crystal	space group	lab value	theory	mean atomic volume at T = 300 K from a machine-learned force field with lattice vibrations [Å³ per atom]
Ti2Co2H	Cmce, no. 64	-	a learned potential, at 300 K with vibrations, on a structure that the potential relaxed and DFT didn't	11.08
Al6TaV3O16	P-1, no. 2	-	a learned potential, at 300 K with vibrations, on a structure that the potential relaxed and DFT didn't	9.37
Cs4SnTe4	I-42m, no. 121	-	a learned potential, at 300 K with vibrations, on a structure that the potential relaxed and DFT didn't	49.76
Mg3VO4	Pm-3m, no. 221	-	a learned potential, at 300 K with vibrations, on a structure that the potential relaxed and DFT didn't	9.56
Cu3Au-type ZrIr3	-	volume 15.33 Å³/atom (diffraction)	a learned potential, at 300 K with vibrations, on a structure that the potential relaxed and DFT didn't	15.32